DFT results

compound  symmetry  case  functional  remark  result  lab value
MnHfF6  No. 225  neutral Hf_Mn, 32-atom cell  HSE06  doubtful: the run may have ended in a false, metastable or unconverged electronic or spin state  computed max. energy gap near E_F 4.687 eV; computed HOMO-LUMO energy gap ΔE_HL 0.000 eV  -
GdNbO4  No. 15  Eu_Gd, 1 in 4  HSE06  doubtful  computed max. energy gap near E_F 3.562 eV  undoped GdNbO4 (monoclinic fergusonite, C2/c): band gap = 4.93 eV (powder, UV-vis diffuse reflectance)
SrSbO2Cl  Cmcm  neutral Sb-on-Sr antisite, 30-atom cell  HSE06  -  computed max. energy gap near E_F 2.336 eV; computed HOMO-LUMO energy gap ΔE_HL 1.383 eV; net magnetic moment of the simulation cell (spin only) 1 μB; largest atomic spin magnetic moment 0.476 μB  -
Rb2PdSe2  No. 71  -  HSE12s  -  computed max. energy gap near E_F 1.843 eV; computed HOMO-LUMO energy gap ΔE_HL 1.843 eV  -
chalcopyrite AgAlS2  I-42d  Sc substituting for Al, 10% Sc  r2SCAN  -  computed max. energy gap near E_F 2.534 eV; computed HOMO-LUMO energy gap ΔE_HL 2.534 eV  undoped AgAlS2 (chalcopyrite, I-42d): band gap = 3.13 eV
SrZrTeO6  P312  -  HSE06  -  computed max. energy gap near E_F 4.520 eV; computed HOMO-LUMO energy gap ΔE_HL 4.520 eV  -
thortveitite-type In2Ge2O7  No. 12  Pd_Ge, 1 in 6  r2SCAN0+SOC  -  computed max. energy gap near E_F 3.240 eV; computed HOMO-LUMO energy gap ΔE_HL 3.240 eV  undoped In2Ge2O7 (C2/m): band gap = 4.43 eV
CsK4CuO2Se  No. 123  -  PBEsol+U  -  computed max. energy gap near E_F 1.518 eV; computed HOMO-LUMO energy gap ΔE_HL 1.518 eV  -
GaAl3As4  P3m1  -  HSE06  -  computed max. energy gap near E_F 1.981 eV; computed HOMO-LUMO energy gap ΔE_HL 1.981 eV  Ga0.25Al0.75As (alloy, F-43m): band gap = 2.0 eV (300 K, indirect, Schottky barrier photoresponse)
Nb2Mo3S7Se3  -  neutral Nb_Se (site 2 of 3) in a sheet, 30-atom cell  HSE06  -  computed max. energy gap near E_F 0.592 eV; computed HOMO-LUMO energy gap ΔE_HL 0.000 eV  -
GeSe  No. 8  neutral V_Se (4-fold site), 30-atom cell  HSE06  -  computed max. energy gap near E_F 0.813 eV; computed HOMO-LUMO energy gap ΔE_HL 0.813 eV  undoped GeSe (orthorhombic, Pnma): band gap = 1.1 eV (indirect)
ordered Sb2S0.5Te2.5  -  2D form  r2SCAN  -  computed max. energy gap near E_F 0.735 eV; computed HOMO-LUMO energy gap ΔE_HL 0.735 eV  -
MgCd2Se3  No. 8  neutral Mg_i, 24-atom cell  HSE06  -  computed max. energy gap near E_F 1.004 eV; computed HOMO-LUMO energy gap ΔE_HL 0.650 eV  -
H2PbAlO2F3  No. 2  neutral V_F (next to 1 Al), 36-atom cell  HSE06  -  computed max. energy gap near E_F 4.094 eV; computed HOMO-LUMO energy gap ΔE_HL 1.191 eV; net magnetic moment of the simulation cell (spin only) 1 μB; largest atomic spin magnetic moment 0.151 μB  -
Na4FeO3  Cc  neutral Na vacancy (site 1 of 4), 32-atom cell  DD-RSH-CAM  doubtful: the run may have ended in a false, metastable or unconverged electronic or spin state  computed max. energy gap near E_F 0.812 eV; computed HOMO-LUMO energy gap ΔE_HL 0.812 eV; net magnetic moment of the simulation cell (spin only) 15 μB  -
Mg3Cd2ZnS6  No. 156  -  HSE06  -  computed max. energy gap near E_F 2.817 eV; computed HOMO-LUMO energy gap ΔE_HL 2.817 eV  -